First-principles data

hybrid DFT (HSE06) predicts that ordered Hf0.5Ti1.5P (No. 107) has a heat of formation of -1.18 eV per atom.
evGW@r2SCAN predicts that Ruddlesden-Popper Ba2ZrO4 has a computed bandgap energy of 5.21 eV.
SCAN+rVV10 gives Cd4ZnSTe4 (No. 160) a computed bandgap energy of 0.57 eV.
DFT (PBEsol) gives tantalum germanide (Ta2Ge) (No. 140) a bulk modulus K of 216 GPa.
DFT (PBEsol) predicts that TaWCu2 (Pm) has a polycrystalline Poisson's ratio ν (Hill average) of 0.394, an isotropic aggregate VP of 4.406 km s⁻¹, a speed of sound (shear waves, polycrystal) of 1.846 km s⁻¹ and a Debye characteristic temperature from elastic data of 257.9 K.
PET-OMAD-S+D3(BJ) (machine-learned potential) predicts that wurtzite BeO (No. 186) ((10-10) biaxial strain, ε = -1%) has a mean atomic volume of 6.7 Å3/atom. Experimentally, unstrained BeO (P63mc) has a volume of 6.90 Å³/atom (diffraction).
DFT (PBEsol) predicts that KHS (P21/m) (+1.2% biaxial strain in the (001) plane) has a mean atomic volume of 22.8 Å3/atom.
WC predicts that intermetallic MnCoNi10 (No. 12) has a computed bandgap energy of 0.00 eV.
DFT (r2SCAN) predicts that K3La3S3TeSe2 (Cm) has an ε∞ (isotropic average) of 4.749 and a long-wavelength index of refraction (isotropic average) of 2.179.
rVV10 gives ordered W0.25Mo0.75Se2 (No. 187) a mean atomic volume of 21.3 Å3/atom.
HSE06+D3 predicts that CaAsS3 (No. 148) has a computed bandgap energy of 3.20 eV.
HSE06+D3(BJ) gives titanium fluoride (TiF) (No. 166) ((0001) biaxial strain, ε = +1%) a strain energy of 2.421 meV/atom and a mean in-plane stress (negative in compression) of 3.103 GPa.
MACE-MPA-0 (machine-learned potential) gives intermetallic Rh3Pt6Zn2Cd (No. 12) a heat of formation of -0.24 eV per atom.
vdW-DF3-opt1 gives intermetallic Ta2MoNi (No. 123) a computed bandgap energy of 0.00 eV.
r2SCAN+SOC gives BaPdSiGe2 (I4mm) a heat of formation of -0.55 eV per atom.
hybrid DFT (HSE06) gives MgAg5 (P-62m) a heat of formation of -0.10 eV per atom.
DFT (PBEsol) predicts that zirconium titanium indium boride (ZrTi2InB) (No. 123) has a softest optical mode frequency at q = 0 (negative if unstable) of 115.0 cm⁻¹.
HSE12s gives La6Sn2ON (No. 225) an isotropic aggregate VP of 4.374 km s⁻¹, a speed of sound (shear waves, polycrystal) of 2.489 km s⁻¹ and a Debye characteristic temperature from elastic data of 277.4 K.
DFT (PBEsol) gives lutetium scandium gold oxide (LuScAu2O6) (No. 10) ((100) biaxial strain, ε = +4.5%) a mean atomic volume of 14.2 Å3/atom.
HSE12+SOC gives Ti2ZrMoN4 (P-6m2) a D(E) averaged from about 0.2 eV below to about 0.2 eV above EF of 0.369 states/eV per atom.
DFT (PBEsol) predicts that intermetallic Lu2PdAg (No. 123) has a heat of formation of -0.61 eV per atom.
DFT-LDA predicts that tantalum titanium germanide (TaTiGe) (No. 139) has a D(E) averaged from about 0.2 eV below to about 0.2 eV above EF of 0.596 states/eV per atom.
DFT (r2SCAN) predicts that intermetallic Ti3Mn (No. 71) has a density of 5.442 g/cm³, a nearest-neighbor distance averaged over all atoms of 2.506 Å, a lattice constant a of 3.047 Å, a lattice parameter b of 4.439 Å, a c lattice constant of 8.957 Å and an average distance from the Mn site to its 8 nearest neighbors of 2.568 Å.
DFT (PBEsol) predicts that CuTlSe2 (I-42d) has a second-order elastic constant C44 of 27.26 GPa, a highest Γ-point phonon frequency of the simulation cell of 202.9 cm⁻¹, a polycrystalline Poisson's ratio ν (Hill average) of 0.350, an isotropic aggregate VP of 3.408 km s⁻¹, a speed of sound (shear waves, polycrystal) of 1.639 km s⁻¹ and a Debye characteristic temperature from elastic data of 187.2 K.
DFT-LDA gives ordered W0.5Mo0.5Pt (No. 123) a D(E) averaged from about 0.2 eV below to about 0.2 eV above EF of 0.840 states/eV per atom and a mean Fermi speed of 4.262 10⁵ m/s.
LAK predicts that barium cadmium oxide (BaCd2O3) (No. 164) has a heat of formation of -1.78 eV per atom.
DD-RSH-CAM gives calcium gallium hydride (CaGaH5) (No. 4) a computed bandgap energy of 4.07 eV.
DFT-LDA predicts that Ag2CuSbSe4 (I-4) has a heat of formation of -0.07 eV per atom.
MACE-MPA-0 (machine-learned potential) predicts that manganese cobalt arsenide (MnCo5As) (No. 123) (remark: without LO-TO splitting) has a highest Γ-point phonon frequency of 256 cm⁻¹.
DFT (r2SCAN) gives intermetallic PdPtAg10 (No. 12) a density of 11.36 g/cm³, a nearest-neighbor distance averaged over all atoms of 2.853 Å, a lattice constant a of 8.177 Å, a lattice parameter b of 8.144 Å, a c lattice constant of 6.398 Å and a β (conventional cell) of 108.6 °.
DFT (PBEsol) predicts that intermetallic LiPtIn2 (No. 225) has a D(E) averaged from about 0.2 eV below to about 0.2 eV above EF of 0.251 states/eV per atom, a mean Fermi speed of 10.83 10⁵ m/s, a Hill-averaged shear modulus GH of 35.43 GPa, a Young's modulus E in the Hill approximation of 95.00 GPa, a second-order elastic constant C11 of 119.3 GPa and a second-order elastic constant C12 of 89.45 GPa.
vdW-DF3-opt1 predicts that RhGeO4 (No. 65) (+1% [010] uniaxial strain) has a mean atomic volume of 10.1 Å3/atom.